[HSE06] tetragonal CoIrSrSi₂ (I4̄m2): lowest optical-branch frequency at the BZ center (negative for an imaginary mode) = 139.8 cm⁻¹
[r2SCAN] Ca2LuWO6 (C2/m): V/N = 13 Å³/atom
[HSEsol] tetragonal Nb₂Ti₂N₃ (I4/mmm): calculated band-gap energy = 0.0 eV
[PBEsol] WMoPt2 (P4/mmm): bulk modulus K = 314 GPa
[r2SCAN] tetragonal ordered Sc₀.₅In₀.₅N (I4₁/amd), at 7.5 gigapascals: V/N = 12 Å³/atom
[LDA] trigonal K₂CsI₃ (P3̄m1) (remark: without LO-TO splitting): highest Γ-point phonon frequency = 138 cm⁻¹
[SCAN] InAlSb2 (P3m1): V/N = 32 Å³/atom
[r2SCAN] monoclinic GaIn₅As₂P₄ (C2): effective mass of electrons = 0.06 mₑ
[mTASK] uzonite (As₄S₅), at 1 gigapascals: calculated band-gap energy = 2.7 eV
[r2SCAN] rhombohedral ErAgS₂ (R3̄m): V/N = 21 Å³/atom
[AM05] orthorhombic Rh₂MgCaO₂ (Fmmm): V/N = 14 Å³/atom
[CAM-B3LYP] Mg5S3SeTe (Imm2): calculated direct gap E_g,dir = 5.604 eV
[PBEsol] trigonal Be₂LiNaP₂ (P3̄m1): D_calc = 1.991 g/cc, average nearest-neighbor distance = 2.365 Å, a-axis lattice constant = 3.652 Å, c-axis lattice parameter = 7.934 Å, ⟨d⟩ from the P site to its 3 NNs = 2.110 Å
[PBEsol] BeHg2Te3 (Cmc21) (remark: doubtful): Tr(κ_L)/3 at 300 K = 1.403 W m-1 K-1, orientation-averaged phonon thermal conductivity at 300 K for isotopically pure material = 1.409 W m-1 K-1
[PBEsol] rhombohedral VTaW₂C₄ (R3̄m): formation energy from the elements = -0.2 eV per atom
[PBEsol] HP-clinoenstatite MgSiO₃, at 4 gigapascals (remark: without LO-TO splitting): highest Γ-point phonon frequency = 1068 cm⁻¹ [lab value: MgSiO3 (R-3) at ambient pressure: highest zone-centre phonon = 802 cm⁻¹ (powder, 293 K, Raman spectroscopy)]